Simulation summary

When Zn2STe (R3m) is calculated with PET-OMAD-S (machine-learned potential), the average volume per atom is 23.5 Å³ per atom.
When L12 PtCo3 is calculated with rSCAN, the average volume per atom is 12.1 Å³ per atom.
We ran HSE on La3TeS2 (P-3m1) and found that its average volume per atom is 27.8 Å³ per atom.
When La2Zn3Ge (Pmm2, orthorhombic) is calculated with HSE, the average volume per atom is 23.8 Å³ per atom.
When CuAuZnGeS4 (I-4, tetragonal) is calculated with r²SCAN, the average volume per atom is 19.8 Å³ per atom.
We ran PET-MAD-S 1.6 (machine-learned potential) on Ga2NAs (P3m1, trigonal) (+0.5% biaxial strain in the (0001) plane) and found that its average volume per atom is 16.8 Å³ per atom.
We ran rSCAN on Ca4As2HBr (R-3m) and found that its average volume per atom is 25.5 Å³ per atom.
We ran r²SCAN on Na3InP2 (Ibam, orthorhombic) (-1% biaxial strain in the (001) plane) and found that its average volume per atom is 24.4 Å³ per atom. Experiment gives unstrained Na3InP2 (P21/c) a volume of 22.15 Å³/atom (diffraction).
We ran SevenNet-0 (machine-learned potential) on K2LuInO4 (P2/m) and found that its average volume per atom is 15.3 Å³ per atom.
We ran r²SCAN on V4NbSi4 (I4/m) and found that its average volume per atom is 14.1 Å³ per atom.
When Hf2PdAl3 (R-3m, rhombohedral) is calculated with MACE-MPA-0 (machine-learned potential), the average volume per atom is 17.2 Å³ per atom.
When MoRu2Ni (P-6m2, hexagonal) (at 1.5 GPa) is calculated with WC, the average volume per atom is 13.2 Å³ per atom.
When Ca3Al (P-6m2) is calculated with DFT-LDA, the average volume per atom is 32.5 Å³ per atom.
We ran r²SCAN on chalcopyrite copper gallium ditelluride (I-42d, tetragonal) (+1.5% uniaxial strain along [001]) and found that its average volume per atom is 27.5 Å³ per atom.
When Nb2FePtSn2 (I-42d, tetragonal) (-1.5% biaxial strain in the (100) plane) is calculated with GGA-PBEsol, the average volume per atom is 18.3 Å³ per atom.
When Sr3Al2MoO9 (P-3m1, trigonal) is calculated with GGA-PBEsol, the average volume per atom is 11.2 Å³ per atom.
We ran CHGNet 0.3.0+D3(BJ) (machine-learned potential) on bismite (bismuth trioxide) (+0.8% biaxial strain in the (001) plane) (remark: doubtful: it relaxed to a cell whose proportions differ from the given one's by over 8%) and found that its average volume per atom is 16.3 Å³ per atom. Measurements on unstrained Bi2O3 (P21/c) find a volume of 16.51 Å³/atom (diffraction).
We ran r²SCAN on ZnHg4Se5 (I-4m2, tetragonal) and found that its average volume per atom is 28.1 Å³ per atom.
When Sc3InO6 (R-3, rhombohedral) is calculated with r²SCAN, the average volume per atom is 12.3 Å³ per atom.
We ran r²SCAN on Mg3PdGa2Al3 (P-62m, hexagonal) and found that its average volume per atom is 17.7 Å³ per atom.
We ran PET-OMat-S (machine-learned potential) on MgZnO2 (Pmmn, orthorhombic) (-1.5% biaxial strain in the (100) plane) and found that its average volume per atom is 9.7 Å³ per atom.
When chalcopyrite GaAlP2 is calculated with r²SCAN, the average volume per atom is 20.4 Å³ per atom.
We ran GGA-PBEsol on HfNi5 (Cmmm, orthorhombic) (+1.5% biaxial strain in the (100) plane) and found that its average volume per atom is 11.9 Å³ per atom.
We ran r²SCAN on orthorhombic LaScO3 (Pnma) (+1.6% biaxial strain in the (001) plane) and found that its average volume per atom is 13.6 Å³ per atom. When unstrained LaScO3 (Pnma) is measured, the volume is 13.31 Å³/atom (diffraction).